DFT results

[r²SCAN+U] NaFeAs2O7 in C2: V/N = 12.3 Å3/atom
[DFT-r2SCAN] Li3MnFe4O8 in P-42m: ρ = 4.83 g/cm³, cohesive energy of the solid = 4.91 eV/atom, density of states at the Fermi energy = 0.34 per eV per atom
[r²SCAN+U] CoBrCl in No. 31: V/N = 22.4 Å3/atom
[DFT-r2SCAN] K9Pb in R-3: V/N = 68.7 Å3/atom
[DFT-r2SCAN] Mg3Zr5 in No. 139: V/N = 22.4 Å3/atom
[DFT-r2SCAN] TaVSi in No. 62: bulk elastic modulus = 221 GPa
[DFT-r2SCAN] Mn2NiAuSb2 in No. 115: magnetic moment per atom = 1.50 μB per atom
[HSEsol] CsCdBr3 in Pnma: magnetic moment per atom = 0.00 μB per atom
[r²SCAN+U] FeAl3O6 in No. 33: ρ = 4.15 g/cm³, energy relative to competing phases = 58 meV atom⁻¹
[DFT-r2SCAN] Ta4Ni3Zn in No. 225: V/N = 16.5 Å3/atom
[DFT-r2SCAN] NaNO3 (nitrate of soda) in No. 9: E_f = -0.97 eV/atom [lab value: NaNO3 (R-3c): formation enthalpy -467.9 kJ/mol (298 K)]
[DFT-r2SCAN] Cu2MnF6 in P21/c: largest local moment = 3.90 Bohr magnetons, saturation magnetization = 0.33 T, unsigned degree of spin polarisation at E_F = 100 %, energy gain of the FM state over the most stable alternative spin configuration = -94 meV per magnetic atom
[DFT-HSE06] BeCrO4 (beryllium chromate) in No. 82: computed band gap E_g = 4.00 eV
[r²SCAN+rVV10] NaFeP in No. 129: magnetic moment per atom = 0.00 μB per atom
[DFT-r2SCAN] Hf5Ga3 in No. 193, spin-restricted: V/N = 19.5 Å3/atom [lab value: Hf5Ga3 (P63/mcm): volume 19.48 Å³/atom (diffraction)]
[DFT-r2SCAN] CrB-type strontium monogermanide in No. 63: rigidity modulus = 31 GPa, Young's modulus E = 74 GPa